Computed values

crystal, symmetry, system, method, computed minimum vertical band gap [eV], experiment
SnGeBi₄Se₈, -, "ultrathin sheet, in-plane ε_xx = ε_yy = -1.2%", r2SCAN, 0.484, -
monoclinic In₅S₅Cl, P2₁/m, -, LDA, 1.215, -
cubic CdF₂, -, -3% [110] uniaxial strain, r2SCAN, 4.089, unstrained CdF2 (Fm-3m): smallest direct gap = 8.7 eV
β-Li3N, P63/mmc, -, PBEsol+D3(BJ), 2.128, -
orthorhombic Sr₂ZrTiO₆, Pmm2, -, r2SCAN+rVV10, 3.246, -
tetragonal Sr₂AlNbO₆, P4/mmm, -, r2SCAN+rVV10, 1.431, -
La2O3, P6/mmm, -, LDA, 1.857, "La2O3 (C-form, Ia-3): optical gap = 5.6 eV (film, onset of strong absorption, UV absorption edge)"
Bi₄Te₃Se₃, -, "ultrathin sheet, in-plane ε_xx = ε_yy = +0.75%", WC, 1.140, -